First-principles data

Ga2TeSe (P-6m2); PBE+D3(BJ); atomic volume: 27.1 Å3/atom
tetradymite-type Sb2SeTe2 (R-3m), sheet, 3 layers; PBE+D3(BJ); average nearest-neighbor distance ⟨d_NN⟩: 2.985 Å; thickness t measured between outermost atomic centres: 26.62 Å; average spacing between neighboring layers: 9.788 Å
monoclinic ordered W₀.₅Mo₀.₅S₀.₅Se₁.₅ (Cm, #8); GLLB-SC; orientationally averaged effective hole mass (harmonic average): 0.957 m₀
cubic vacancy-ordered double perovskite rubidium hexaiodostannate; DFT-LDA (remark: doubtful); Hill-averaged shear modulus G_H: 5.86 GPa; isotropic Young's modulus in the Voigt–Reuss–Hill (VRH) scheme: 16.27 GPa; elastic modulus C11: 26.12 GPa; elastic modulus C12: 23.17 GPa; elastic modulus C44: 13.28 GPa; Poisson's ratio (Voigt–Reuss–Hill average): 0.388
Y4TiNi3O12 (P-1); GGA-PBE; heat of formation: -2.52 eV atom⁻¹
hexagonal cesium nickel chloride (P6₃/mmc, #194); DFT-LDA; highest spin moment of any atom: 1.367 μ_B [measured: ordered moment = 1.04 μB (for Ni, neutron scattering)]
(110) cubic VNiSi surface (F-43m, #216), thickness t = 9.6 Å; AM05 (remark: doubtful); near-Fermi-level density of states (DOS, window half-width ≈ 0.2 eV): 0.765 states/eV per atom
rhombohedral PbCdSeTe (R3m, #160); DFT-LDA; Hill-averaged shear modulus G_H: 24.84 GPa; isotropic Young's modulus in the Voigt–Reuss–Hill (VRH) scheme: 65.46 GPa; elastic modulus C11: 92.97 GPa; elastic modulus C12: 42.16 GPa; elastic modulus C13: 46.85 GPa
monoclinic ordered GeS₀.₂₅Se₀.₇₅ (Pm, #6); rVV10; calculated maximum bandgap in the neighbourhood of the Fermi energy: 0.988 eV; calculated gap between the highest occupied and lowest unoccupied levels: 0.988 eV [measured: GeS0.25Se0.75 (alloy, Pnma): band gap = 1.27 eV (nanostructure, diffuse reflectance)]
InGaSb2 (P3m1), (11-20) surface, 6.8 Å film; PBEsol+D3; electron affinity: 4.25 eV
orthorhombic tungsten trioxide (Cmmm, #65), neutral copper in an interstitial position (Cuᵢ), (110) biaxial strain ε = +0.75%, 32-atom cell, W-rich limit; GGA-PBEsol (remark: doubtful); formation energy: 0.80 eV
tetragonal potassium tetrachloroplatinate (P4/mmm, #123), neutral chlorine vacancy (V_Cl), 28-atom supercell; BLYP (remark: doubtful); calculated maximum bandgap in the neighbourhood of the Fermi energy: 1.540 eV
cubic ordered SrSe₀.₇₅S₀.₂₅ (Pm-3m, #221), neutral sulfur-on-selenium antisite defect (S_Se), 32-atom simulation cell, with respect to the elemental phases; r²SCAN+rVV10 (remark: doubtful: it includes the strain energy of another functional's geometry); formation energy: -0.25 eV
hexagonal tantalum nitride (P6₃/mmc, #194); AM05 (remark: doubtful: it includes the strain energy of another functional's geometry); heat of formation: -1.37 eV atom⁻¹ [measured: TaN (hexagonal): formation enthalpy = -251 kJ/mol (298 K)]
HfTiO4 (P-421m), neutral Hf vacancy, 24-atom cell, from the pure elements; SevenNet-0 (machine-learned potential); formation energy: 15.50 eV
(0001) C40 vanadium disilicide surface (P6₄22, #181), thickness t = 8.5 Å; PW91; near-Fermi-level density of states (DOS, window half-width ≈ 0.2 eV): 0.715 states/eV per atom
HfZrCrN3 (I4mm), (110) surface, 6.7 Å film; GGA-PBE (remark: doubtful); spin polarisation of the electronic states near the Fermi level: 25.44 %
cubic barium stannate, substitutional potassium impurity at the barium site (K_Ba), 1 out of 8; GGA-PBE; energy of substitution: 4.17 eV
(001) orthorhombic titanium dioxide surface (Pnma, #62), thickness t = 18.0 Å; HSE; calculated E_g (direct): 4.348 eV [measured: bulk TiO2 (anatase, I41/amd): smallest direct gap = 3.5 eV]
Al3V3N8 (Pm), neutral N vacancy (site 8 of 8), 28-atom cell; DFT-LDA; total spin magnetic moment of the cell: 1 μ_B; highest spin moment of any atom: 0.501 μ_B
HfSn2, (0001) film, about 13 Å thick; r²SCAN; near-Fermi-level density of states (DOS, window half-width ≈ 0.2 eV): 0.499 states/eV per atom
tetragonal ordered BaMo₀.₅W₀.₅O₄ (I-4, #82); SCAN; atomic volume: 16.7 Å3/atom
orthorhombic CuInSnO₄ (Imma, #74), neutral indium-on-copper antisite defect (In_Cu), 28-atom simulation cell, with respect to the elemental phases; MACE-MPA-0 (machine-learned potential); formation energy: -1.57 eV
trigonal ordered Hf₀.₅Ti₀.₅Se₂ (P-3m1, #164); optB88-vdW; heat of formation: -1.32 eV atom⁻¹
(11-20) rhombohedral ordered AgBr₀.₅I₀.₅ surface (R3m, #160), thickness t = 6.7 Å; RPBE+D3; calculated bandgap energy: 2.04 eV
triclinic BiSb₃Se₃Te₃ (P1, #1), neutral antimony vacancy (V_Sb) (next to 4 Se and 2 Te), 30-atom simulation cell, with respect to the elemental phases; r²SCAN (remark: doubtful: it includes the strain energy of another functional's geometry); formation energy: 1.07 eV
tetragonal LaSi₂NbO₈ (I-4m2, #119), neutral oxygen vacancy (V_O) (site 2 of 2), 36-atom supercell; GGA-PBE; avg. 1NN radial relaxation around the defect (+ outward, − inward): -0.093 Å; maximum atomic displacement in the host lattice: 0.210 Å
In2SbCl (P-6m2), sheet, 1 layer; rev-vdW-DF2; electron affinity: 3.88 eV
ordered Sn₀.₅Ge₀.₅S₀.₅Se₁.₅, substitutional aluminum impurity at the germanium site (Al_Ge) in a sheet, 25% Al-doped; HSE (remark: doubtful); total spin magnetic moment of the cell: 1 μ_B
α-molybdenum trichloride (C2/m, #12), neutral molybdenum interstitial (Moᵢ), 32-atom supercell; rVV10; total spin magnetic moment of the cell: 0.000 μ_B; highest spin moment of any atom: 1.242 μ_B
germanium monohydride, neutral germanium vacancy (V_Ge) in a sheet, 36-atom supercell; GGA-PBEsol; calculated maximum bandgap in the neighbourhood of the Fermi energy: 0.313 eV; calculated gap between the highest occupied and lowest unoccupied levels: 0.313 eV
phenacite-type germanium nitride; SevenNet-l3i5+D3(BJ) (machine-learned potential); heat of formation: -0.19 eV atom⁻¹ [measured: Ge3N4 (phase not stated): formation enthalpy = -65.3 kJ/mol (298 K)]